compound; symmetry; case; functional; remark; result; measured
ScInAl2N4; P2/m, no. 10; neutral antisite Sc on the Al sublattice (site 1 of 2), supercell of 32 atoms; HSEsol; -; "calculated widest gap near the Fermi level 2.903 eV; calculated gap between filled and empty levels 2.903 eV"; -
LiNiP; P4/nmm; (100) surface, 5.6 Å film; PET-OMat-S (machine-learned potential); -; surface energy 0.88 J/m2; -
FeB-type titanium monosilicide; -; -; PBEsol; -; "lattice constant a 6.452 Å; lattice constant b 3.623 Å; lattice constant c 4.964 Å; density 4.348 g/cm³; mean distance to the nearest neighbour 2.468 Å; shortest distance between two atoms 2.391 Å"; a = 6.55, b = 3.64, c = 4.99 Å (published cell of synthetic TiSi, on the paper's own axes), density 4.32 g/cm³ (X-ray)
rocksalt niobium monocarbide; -; -; LAK; -; calculated band gap 0.00 eV; band gap 0 eV (a metal, no gap)
(110)-oriented V2MnFe surface; P4/mmm, no. 123; film 6.0 angstroms in thickness; BLYP; doubtful; net moment 0.17 μB/atom; -
TiNiSi; F-43m, no. 216; -; PBE; -; hole mass (harmonic mean over directions) 1.118 m_e; -
Pb3STe2; I4/mmm, no. 139; -; PBEsol; -; energy of formation -0.39 eV/atom; -
SnSSe; P-3m1, no. 164; Cl atom occupying a Se lattice site, -0.8% biaxial strain in the (0001) plane (indexed on the ordered cell), 1 in 8; PBE+D3(BJ); -; "lattice constant a 3.725 Å; lattice constant c 11.97 Å; mean distance from the doped site to its 3 nearest neighbours 2.768 Å; change in volume per atom 0.548 %"; -
Zr3TiN4; P4/mmm, no. 123; neutral Zr-site vacancy (site 2 of 2), 32-atom simulation cell, +0.75% equibiaxial strain parallel to (001); PBEsol; -; density of states within about 0.4 eV of the Fermi level 0.309 states/eV per atom; -
KHInBP2O9; P-1, no. 2; -; PBEsol+D3(BJ); -; calculated band gap 4.13 eV; -
monoclinic ZrO2; P21/c; (010) surface, 7.9 Å film; PBE; -; calculated smallest direct gap 2.037 eV; bulk ZrO2 (monoclinic, P21/c): smallest direct gap 5.3 eV (electron energy loss spectroscopy)
(010)-oriented lithium tantalate surface; Cmcm, no. 63; film 15.0 angstroms in thickness; PET-OMat-S (machine-learned potential); -; surface energy 2.69 J/m2; -
(11-20)-oriented InGaSbAs surface; R3m, no. 160; film 4.3 angstroms in thickness; PBEsol; -; electron affinity 3.77 eV; -
GaAl2P2As; P3m1, no. 156; neutral Cu interstitial defect, supercell of 24 atoms; PBEsol; doubtful; "net spin moment of the cell 0.137 μB; largest spin moment on one atom 0.012 μB"; -
GaAlO3; R32; Ge substituting for Al, 1 in 8; PET-OMAD-S (machine-learned potential); -; substitution energy 4.74 eV; -
(101)-oriented dinickel boride surface; I4/mcm, no. 140; film 4.8 angstroms in thickness; PBEsol; -; work function 5.06 eV; -
(110)-oriented 3C-aluminum nitride surface; -; film 10.8 angstroms in thickness; PBE; doubtful: it includes the strain energy of another functional's geometry; surface energy 2.29 J/m2; -
SnGeSi; P3m1, no. 156; Sb atom occupying a Sn lattice site (next to 4 Si), 1 out of 8; WC; -; density of states within about 0.4 eV of the Fermi level 0.210 states/eV per atom; -
(001)-oriented Al4GeO8 surface; C2/m, no. 12; film 7.6 angstroms in thickness; rigid-ion Morse (force field); -; surface energy 2.21 J/m2; -
C54 titanium disilicide; Fddd, no. 70; neutral antisite Ti on the Si sublattice, Si-rich case, periodic cell with 36 atoms; r2SCAN; doubtful: it includes the strain energy of another functional's geometry; defect formation energy 2.48 eV; -
Cd3Mg4ZnS5Se3; Cm, no. 8; -; PBE; -; mean electron mass 0.18 m_e; -
(0001)-oriented δ-Al3Ni2 surface; P-3m1, no. 164; film 4.9 angstroms in thickness; WC; doubtful: it includes the strain energy of another functional's geometry; surface energy 1.78 J/m2; -
CuAl3; C2/m, no. 12; neutral antisite Cu on the Al sublattice (next to 9 Al and 3 Cu), Cu-rich case, periodic cell with 48 atoms; PET-MAD-S 1.6 (machine-learned potential); -; defect formation energy -0.30 eV; -
BN; P-6m2; sheet, 1 layer; vdW-DF-cx; -; cleavage energy 0.38 J/m2; -
(10-10)-oriented β-cuprous chloride surface; -; film 6.6 angstroms in thickness; PBE; -; surface energy 0.03 J/m2; -
(010)-oriented Hf2Zr3C2N3 surface; Immm, no. 71; film 9.1 angstroms in thickness; PBEsol; -; density of states within about 0.2 eV of the Fermi level 0.171 states/eV per atom; -
(110)-oriented ScInN2 surface; P4/mmm, no. 123; film 4.6 angstroms in thickness; PBE; -; ionization energy 3.86 eV; -
edgarbaileyite (Hg6Si2O7); -; sheet, 1 layer thick; PBE+D3(BJ); -; "mean distance to the nearest neighbour 1.828 Å; height between the outermost atoms 4.373 Å; lattice constant a 5.569 Å; lattice constant b 9.802 Å"; -
PbSi2Ge3; P3m1, no. 156; neutral Ge self-interstitial, supercell of 24 atoms; AM05; -; density of states within about 0.4 eV of the Fermi level 0.217 states/eV per atom; -
(100)-oriented NbTi surface; Cmmm, no. 65; film 9.7 angstroms in thickness; PET-OMat-S (machine-learned potential); -; surface energy 1.76 J/m2; -
HfTeSe; P3m1, no. 156; -; r2SCAN; doubtful: it includes the strain energy of another functional's geometry; energy of mixing from HfSe2 and HfTe2 in the P-3m1 structure 7.285 meV/atom; -
(100)-oriented rutile germania surface; -; film 8.8 angstroms in thickness; PBEsol; -; calculated smallest direct gap 2.130 eV; bulk GeO2 (rutile, P42/mnm): band gap 4.68 eV